Calculated properties

Task: estimate the DFT (r2SCAN) result for PtZnGe (space group P4/nmm).
Answer: V/N 17.6 Å³ per atom

Q: What does DFT (r2SCAN) give for Li2CuAl3 (space group P6_3/mmc)?
A: The V/N is 16.2 Å³ per atom.

Q: What does DFT (r2SCAN) give for Fe2RhPd (space group I4/mmm)?
A: The V/N is 13.6 Å³ per atom.

Q: What does DFT (r2SCAN) give for NaAs3Te2 (space group P-3m1)?
A: The V/N is 25.4 Å³ per atom.

Q: What does DFT (PBEsol) give for LaZrTaO6 (space group P321)?
A: The V/N is 13.7 Å³ per atom.

Q: What does r2SCAN+rVV10 give for CsInF3 (space group Fm-3m)?
A: The V/N is 20.2 Å³ per atom.

Task: estimate the hybrid DFT (HSE06) result for Ba4Hf3PoO12 (space group P4/mbm).
Answer: V/N 15.1 Å³ per atom

Task: estimate the DFT (r2SCAN) result for TlHCl2 (space group I4/mcm).
Answer: V/N 24.7 Å³ per atom

Q: What does DFT (r2SCAN) give for PbSn2GeS4 (space group Cm)?
A: The V/N is 26.1 Å³ per atom.

Measurements on TlCu2S2 (I4/mmm) find a volume of 19.09 Å³/atom (diffraction).
Q: What does DFT (r2SCAN) give for TlCu2S2 (space group Pnma)?
A: The V/N is 18.6 Å³ per atom.

Task: estimate the r2SCAN+rVV10 result for Sc2SnC (space group P63/mmc).
Answer: V/N 18.1 Å³ per atom

Q: What does DFT (PBEsol) give for NaBiTe2O8 (space group C2)?
A: The V/N is 13.4 Å³ per atom.